DFT results

Q: What does mBEEF give for C15H30InN3O3S3 [P-1] (at 1.5 GPa)?
A: The computed band gap is 4.19 eV.

Task: estimate the HSE03 result for wurtzite magnesium telluride (+1.8% shear strain between [1-100] and [11-20]).
Answer: computed band gap 3.08 eV
When unstrained MgTe (β, wurtzite, P63mc) is measured, the band gap is 3.49 eV (direct).

Q: What does DD-r2SCANH give for LiCuPb₂Cl₆ [R3]?
A: The computed band gap is 4.63 eV.

Q: What does HSE06 hybrid DFT give for WRe₂S₂Se₂Te₂ [P3m1]?
A: The computed band gap is 0.00 eV.

Task: estimate the WC result for Ti₉O₁₇ [P1̄] (+2% biaxial strain in the (010) plane).
Answer: computed band gap 0.00 eV

Task: estimate the r2SCAN meta-GGA result for InTi2C [R-3m].
Answer: computed band gap 0.00 eV
When InTi2C (P63/mmc) is measured, the band gap is 0 eV (a metal, no gap).

Q: What does HSE06 hybrid DFT give for Zn₂Al₂N₂SO [Pm] (on the lattice of Zn2Ga2N2SO)?
A: The computed band gap is 2.02 eV.

Q: What does r2SCANh give for C₂I₄O₂Pt₂ [C2/c]?
A: The computed band gap is 2.44 eV.

Task: estimate the HSE06 hybrid DFT result for ordered Na₀.₅Li₀.₅VS₂ [P3̄m1] (on the lattice of NaLiTa2S4).
Answer: computed band gap 0.52 eV

Q: What does HSE06 hybrid DFT give for Mg₃HfIr₈ [P3m1]?
A: The computed band gap is 0.00 eV.

Q: What does MS0 give for NiCu₂Sn₄ [R3̄m]?
A: The computed band gap is 0.00 eV.

Task: estimate the DFT-LDA result for YbFe₂Ge₂ [I4/mmm] (no spin).
Answer: computed band gap 0.00 eV
In the lab, YbFe2Ge2 (I4/mmm) shows a band gap of 0 eV (a metal, no gap).